Computed values

Within hybrid DFT (HSE06), a SrAl2Te4(101) slab (space group P4/nbm) (film thickness 7.7 Å) is found to have a calculated minimum direct band gap of 2.592 eV. Within DFT (r2SCAN), a Sr5Ga2(001) slab (space group C2/c) (film thickness 12.1 Å) is found to have a N(E) within ~0.2 eV of EF of 1.091 states/eV per atom. The (10-10) surface of V6Au (space group R-3) (9.7 Å film) was studied in DFT (PBEsol), where its E_surf equals 2.57 J/m². Within BEEF-vdW, Nb substituting for Sc (NbSc) in Sc2Mn2CSi2 (space group I4/mmm) (1 in every 10 substituted) is found to have a N(E) within ~0.4 eV of EF of 0.755 states/eV per atom, a spin polarization near the Fermi level of -5.10 %, a net spin magnetic moment per cell of 8.597 Bohr magnetons and a maximum site-projected spin moment of 1.364 Bohr magnetons. La2Ru5Si4 (space group Fmmm) was studied in hybrid DFT (HSE06), where its N(E) within ~0.4 eV of EF equals 0.197 states/eV per atom. a CoPt(11-20) slab (space group R3m) (film thickness 5.3 Å) was studied in BEEF-vdW, where its vacuum work function equals 5.15 eV. Within DFT (r2SCAN), neutral antisite Ti on the Nb sublattice (TiNb) in TiNbZn4 (space group F-43m) (cell size N_atoms = 24) is found to have a N(E) within ~0.4 eV of EF of 0.952 states/eV per atom. Within hybrid DFT (HSE06), a MnRuCoGa(110) slab (space group F-43m) (film thickness 6.1 Å) is found to have a net magnetization of 1.34 μB per atom. Within DFT (r2SCAN), Al substituting for Si (AlSi) (next to 1 Ge, 4 Mo, 4 Si and 1 W) in W2MoGe3Si3 (space group Fmm2) (1 in every 12 substituted) is found to have a lattice constant a of 4.618 Å, a b of 4.617 Å, a lattice parameter c of 24.11 Å, an average distance from the impurity site to the 10 nearest atoms of 2.654 Å and a relative change in volume per atom of 0.394 %. Within DFT (PBEsol), NiAlPb (space group F-43m) is found to have a mean atomic volume of 18.2 Å³ per atom. Within HISS, the neutral Mg self-interstitial (Mg_i) in Mg14GaSn (space group P-6m2) (cell size N_atoms = 32) is found to have a N(E) within ~0.4 eV of EF of 0.332 states/eV per atom. A neutral As vacancy (site 4 of 4) in InGa5P2As4 (space group Cm) (36-atom cell) was studied in hybrid DFT (HSE06), where its calculated largest Eg near the Fermi energy equals 0.593 eV and its calculated E_LUMO − E_HOMO equals 0.000 eV. Cu substituting for Ga (CuGa) in Sc3NiGa2Al3 (space group P31m) (1 in every 6 substituted) was studied in PET-OMat-S (machine-learned potential), where its ΔE_sub equals 0.71 eV. Within rVV10, USeO5 (space group P21/m) is found to have a formation energy per atom of -2.21 eV atom⁻¹. As measured, it has a formation enthalpy of -1520 kJ/mol (298.15 K, National Bureau of Standards evaluation of thermochemical measurements). a RbHS(010) slab (space group P21/m) (film thickness 20.2 Å) was studied in DFT (PBEsol), where its electron affinity equals 1.76 eV. Within DFT (r2SCAN), La2Pd6Ga (space group C2/m) is found to have a ρ of 9.542 g/cc, a mean NN distance of 2.625 Å, a lattice constant a of 9.953 Å, a b of 5.720 Å, a lattice parameter c of 6.215 Å and a β angle of the conventional unit cell of 104.1 degrees. As substituting for Sn in CaMgSn (space group P4/nmm) (1 in 8) was studied in hybrid DFT (HSE06) (remark: doubtful: it includes the strain energy of another functional's geometry), where its ΔE_sub equals -0.48 eV. Within hybrid DFT (HSE06), neutral interstitial C (C_i) in LaRu (space group P63/mmc) (cell size N_atoms = 32) (remark: doubtful) is found to have a N(E) within ~0.4 eV of EF of 0.417 states/eV per atom. Ti5Ru6Sb (space group Immm) was studied in SevenNet-l3i5 (machine-learned potential), where its G_VRH equals 60.08 GPa, its Hill Young's modulus EH equals 166.4 GPa, its isotropic Poisson ratio (VRH) equals 0.385, its isotropic aggregate VP equals 6.005 km/s, its S-wave velocity of the polycrystalline material equals 2.594 km/s and its elastic-constant Debye temperature TD equals 353.8 K. a GaPbIO6(11-20) slab (space group P312) (film thickness 10.3 Å) was studied in hybrid DFT (HSE06), where its electron affinity equals 4.40 eV. Within hybrid DFT (HSE06), a neutral Au monovacancy (VAu) in Ti2MoAu (space group Fm-3m) (32-atom cell, μi = μi(pure element)) (remark: doubtful: it includes the strain energy of another functional's geometry) is found to have an E_form of 2.48 eV. Within SG4, Pd5Te2 (space group C2/m) is found to have a N(E) within ~0.4 eV of EF of 0.552 states/eV per atom. an Ag2HgI4(101) slab (space group I-42m) (film thickness 22.6 Å) was studied in DFT (r2SCAN), where its electron affinity equals 4.40 eV. Within SevenNet-0 (machine-learned potential), Sb substituting for P (SbP) in Ca4PBr5 (space group C2/m) (1 in every 4 substituted) is found to have a ΔE_sub of 1.00 eV.